Computed values

compound	space group	case	method	result	lab value
Ge2MgO8Zn3	Cm	-	DFT-PBEsol	mean electron effective mass 0.23 electron masses	-
Lu2Rh3Ge	R-3m	-	DFT-HSE06	calculated band gap 0.00 eV	-
As4Ti3	Pnma	-	r²SCAN+SOC	volume 18.4 Å³ per atom	-
chalcopyrite AgGaS2	-	-	r²SCAN+D4	static dielectric constant 8.9	static permittivity = 8.41 (average over crystal directions)
F6GaLa	Fm-3m	-	DD-r²SCANH	calculated band gap 12.64 eV	-
BeS5Zn4	I-4m2	-	DFT-r2SCAN	static dielectric constant 8.4	-
CaPt3SrZn	R3m	uniaxial strain ∥ [1-100]: +1.5%, transverse dimensions constant	DFT (LDA)	density of states within about 0.2 eV of the Fermi level 0.274 states/eV per atom; energy relative to the unstrained cell 2.977 meV/atom; uniaxial stress, positive in tension 3.328 GPa	-
GaAl4N5	R3m	at 4 GPa	WC	calculated smallest direct gap 3.455 eV	-
MgCd3SeTe3	R3m	-	PET-OMat-S (machine-learned potential)	shear modulus (Hill average) 13.65 GPa; Young's modulus (Hill average) 36.36 GPa; elastic constant C11 58.20 GPa; elastic constant C12 27.04 GPa; elastic constant C13 23.28 GPa; elastic constant C33 61.37 GPa	-
P4W	C2/m	-	DFT-r2SCAN	volume 16.4 Å³ per atom	-
MgPb2SnTe4	R-3m	-	DFT-r2SCAN	hole mass (harmonic mean over directions) 0.138 m_e	-
AgCu	Pm-3m	-	SCAN	density of states within about 0.2 eV of the Fermi level 0.276 states/eV per atom; mean Fermi velocity 13.11 10⁵ m/s	-